Simulation summary

r2SCAN gives MnFeNi$_6$ in Fm$\bar{3}$m a net magnetic moment μ of 1.3 μ_B/atom.
WC predicts that NiPt in R$\bar{3}$m (lattice parameters set to NiFe values) has a net magnetic moment μ of 0.4 μ_B/atom. In experiments on unstrained NiPt (disordered, Fm-3m), the saturation moment per atom is 0.25 μB (disordered, vibrating sample magnetometer).
HSE06 gives MnNiCl$_2$I$_2$ in Cm (uniaxial strain ε = +2.4% along [001]) a net magnetic moment μ of 1.2 μ_B/atom.
revPBE gives CrNbVN$_3$ in P$\bar{6}$2c a net magnetic moment μ of 0.2 μ_B/atom.
LDA gives CoPt$_2$Ni in P3m1 (biaxial ε$_∥$ = +1.5%, (0001) plane) a net magnetic moment μ of 0.8 μ_B/atom.
PBEsol predicts that CeCo3Ag2 in P6/mmm (remark: doubtful) has a net magnetic moment μ of 0.5 μ_B/atom.
PBE+U gives LiCo$_2$F$_7$ in C2/c a net magnetic moment μ of 0.0 μ_B/atom.
LDA (VWN) gives CaMn$_2$Pb$_2$ in I4/mmm (ferromagnetic (110) planes stacked antiferromagnetically) a net magnetic moment μ of 0.0 μ_B/atom.
r2SCAN predicts that 6H-perovskite Ba$_3$Ir$_2$CoO$_9$ has a net magnetic moment μ of 0.0 μ_B/atom.
vdW-DF-cx gives InVAs2I2 in Cm a net magnetic moment μ of 0.1 μ_B/atom.
HSEsol predicts that Sr2NbRuO6 in P4/mbm has a net magnetic moment μ of 0.1 μ_B/atom.
r²SCAN+rVV10 predicts that VPb3 in Pm-3n has a net magnetic moment μ of 0.8 μ_B/atom.
WC gives Zn$_4$VN$_4$ in P$\bar{4}$3m (at a pressure of 10 GPa) a net magnetic moment μ of 0.1 μ_B/atom.
r2SCAN predicts that B20 manganese silicide (uniaxial strain ε = -0.8% along [111]) (remark: doubtful: the run may have ended in a false, metastable or unconverged electronic or spin state) has a net magnetic moment μ of 0.9 μ_B/atom. In experiments on unstrained MnSi (cubic B20, P213), the saturation moment per atom is 0.2 μB (single crystal, SQUID magnetometry).
r2SCAN gives YMn2GeC in Cmcm ((100)-layered antiferromagnetic order) a net magnetic moment μ of 0.0 μ_B/atom.
PBE+U gives Fe$_2$Co$_3$O$_5$ in C2/m a net magnetic moment μ of 1.7 μ_B/atom.
rev-vdW-DF2 gives super-tetragonal bismuth iron oxide (biaxial ε$_∥$ = +2%, (001) plane) a net magnetic moment μ of 0.0 μ_B/atom. Measurements on BiFeO3 (perovskite) find a saturation moment per atom of 0.01 μB (in a saturating field, 5 K, weak ferromagnetism of canted antiferromagnet, epitaxial film, SQUID magnetometry).
r2SCAN gives Li$_5$FeSi$_2$O$_8$ in C2 a net magnetic moment μ of 0.3 μ_B/atom.
r2SCAN predicts that CrTi$_3$HfN$_5$ in I4mm has a net magnetic moment μ of 0.2 μ_B/atom.
PBE+U predicts that CoInF$_5$ in Cmcm has a net magnetic moment μ of 0.0 μ_B/atom.
PW91 gives Mn$_2$FeCo in P4mm (biaxial ε$_∥$ = +0.75%, (110) plane) a net magnetic moment μ of 1.7 μ_B/atom.
AM05 predicts that D03 triiron silicide has a net magnetic moment μ of 1.2 μ_B/atom. As measured, it has a saturation moment per atom of 1.27 μB (D0_3, 6.5 K, bulk, prepared at 800 C).
PBEsol gives KCeHf2O6 in Amm2 (under 15 GPa pressure) a net magnetic moment μ of 0.1 μ_B/atom.
HSE06 predicts that vacancy-ordered double perovskite caesium hexachloromolybdate(IV) has a net magnetic moment μ of 0.2 μ_B/atom.
r2SCAN predicts that Mn$_3$FeCr$_8$O$_{16}$ in Cm has a net magnetic moment μ of 0.0 μ_B/atom.
r2SCAN predicts that CdCl2-type NiCl2 in R-3m (-3% biaxial strain in the (0001) plane) has a net magnetic moment μ of 0.7 μ_B/atom.
r2SCAN gives Tl$_2$CoVF$_7$ in Imma a net magnetic moment μ of 0.5 μ_B/atom.
PBE predicts that S4 V1 W1 in P-6m2 has a net magnetic moment μ of 0.1 μ_B/atom.
PBEsol+U predicts that a sheet of CoCrS2Cl2 has a net magnetic moment μ of 0.8 μ_B/atom.
PW91 gives Ni$_2$AlFe in P4/mmm (lattice parameters set to Ni$_2$MnFe values) a net magnetic moment μ of 0.8 μ_B/atom.
PBE predicts that HfVTi2O8 in Cmmm has a net magnetic moment μ of 0.1 μ_B/atom.
PBE gives CrBrCl in P4/nmm a net magnetic moment μ of 1.3 μ_B/atom.